First-principles data

Task: estimate the HSE06 result for hexagonal MnCoGe [P63/mmc] (+1.6% biaxial strain in the (10-10) plane).
Answer: DOS within ~0.2 eV of E_F 0.347 states/eV per atom, DOS spin polarization near E_F -21.52 %, largest on-site spin moment 4.006 μB, elastic strain energy 4.408 meV per atom and mean in-plane stress σ_∥ (positive = tensile) 3.187 GPa
In the lab, MnCoGe (hexagonal Ni2In-type, P63/mmc) shows an ordered moment of 2.4 μB (for Mn, NMR).

Q: What does HSE06 give for IrCuZn4Si2 [P-6m2] (remark: doubtful: it includes the strain energy of another functional's geometry)?
A: The E_f is -0.17 eV per atom.